Simulation summary

Q: What does r²SCAN give for barium tantalum oxide (BaTa<sub>4</sub>O<sub>8</sub>) (space group P-6m2)?
A: The V/N is 15.5 A^3/atom.

Task: estimate the r2SCAN+rVV10 result for rock-salt PbTe.
Answer: shear modulus of elasticity 28 GPa and modulus of elasticity 69 GPa
In experiments on it, the shear modulus is 23.1 GPa and the Young's modulus is 54.1 GPa (rock salt, ultrasonic sound velocity).

Task: estimate the Boltzmann equation in PET-MAD, on a structure that the potential relaxed and DFT didn't result for Cs4K2Ti2O7 (space group P21/c) (temperature: 300).
Answer: mean lattice thermal conductivity κ<sub>L</sub> at 300 K (BTE, machine learning potential) 0.54 W/m·K, lattice thermal conductivity along the most conductive direction at 300 K from the Boltzmann transport equation with a machine-learned potential 0.60 W/m·K, MLIP-BTE phonon thermal conductivity at 300 K, minimised over all directions 0.44 W/m·K, κ<sub>L</sub>,max/κ<sub>L</sub>,min at 300 K (MLIP, BTE) 1.36, MLIP-BTE average κ<sub>lat</sub> at 300 K with no isotope scattering 0.54 W/m·K and average fractional linewidth Γ/ω at T = 300 K from the phonon BTE with an ML potential 6.85 %

Q: What does strained cells' levels (r2SCAN, without spin-orbit coupling) give for zinc aluminum tin antimonide (ZnAl<sub>2</sub>SnSb<sub>4</sub>) (space group I-42m) (temperature: 600, bands: hse06, carriers: holes, doping: 19)?
A: The valence-band deformation potential is 2.0 eV.

Task: estimate the r2SCAN+rVV10 result for Sn3As2Te (space group P-3m1).
Answer: net spin moment 0.00 Bohr magnetons per atom

Q: What does strained cells' levels (r2SCAN, without spin-orbit coupling) give for Sn<sub>2</sub>As<sub>3</sub>P (space group Cm) (temperature: 900, bands: hse06, carriers: holes, doping: 19)?
A: The valence-band deformation potential is 1.2 eV.

Task: estimate the HSE06+D3 result for (SF3)(BF4) (space group Pnma).
Answer: V/N 13.6 A^3/atom
When (SF3)(BF4) (Pnma) is measured, the volume is 13.77 Å³/atom (diffraction).

Q: What does r2SCAN+U give for Nd₂CuSbO₇ (space group Imma, No. 74)?
A: The V/N is 12.9 A^3/atom.

Task: estimate the r²SCAN result for the (001) facet of zirconium nitride (Zr<sub>5</sub>N<sub>4</sub>) (space group Cmmm).
Answer: γ<sub>surf</sub> 1.56 J m-2

Q: What does PBE0 give for Lu<sub>3</sub>Al<sub>5</sub>O<sub>12</sub> garnet?
A: The V/N is 10.5 A^3/atom.

Task: estimate the r2SCAN+U result for Ba<sub>2</sub>NiTeO<sub>6</sub> (space group Fm-3m).
Answer: position of the strongest infrared absorption line 599 cm⁻¹, band strength A of the most intense infrared absorption 2795 km/mol per formula unit, summed intensity of all IR-active modes per unit volume 53.05 km/mol per Å³, strongest IR peak intensity normalized to the sum of all IR intensities 39 % and maximum zone-center phonon frequency without the nonanalytic correction 705 cm⁻¹
As measured, Ba2NiTeO6 (R-3m) has a highest zone-centre phonon of 750.7 cm⁻¹ (powder, Raman at ambient conditions).

Task: estimate the GGA-PBEsol result for the (111) facet of intermetallic TiNbRu<sub>2</sub> (space group P4/mmm).
Answer: work function Φ 3.82 eV

Task: estimate the r²SCAN result for vanadium oxide (VO) (space group Pmmn) (temperature: 300).
Answer: four-phonon contribution to the total scattering rate of heat-carrying phonons at 300 K (BTE, r2SCAN) 5.9 % and thermal-conductivity-weighted median phonon mean free path at 300 K from r2SCAN BTE calculations 54.0 nm

Task: estimate the GGA-PBEsol result for sodium palladium aluminum arsenide (NaPdAl<sub>4</sub>As<sub>2</sub>) (space group R-3m).
Answer: V/N 19.8 A^3/atom

Q: What does r²SCAN give for PtIrTeSe<sub>3</sub> (space group P2/m)?
A: The shear modulus of elasticity is 36 GPa and the modulus of elasticity is 93 GPa.

Q: What does r2SCANh give for ZnTeO3 (space group Pnma)?
A: The E<sub>f</sub> is -1.26 eV/atom.
As measured, ZnTeO3 (amorphous) has a formation enthalpy of -689.6 kJ/mol, or -1.429 eV/atom.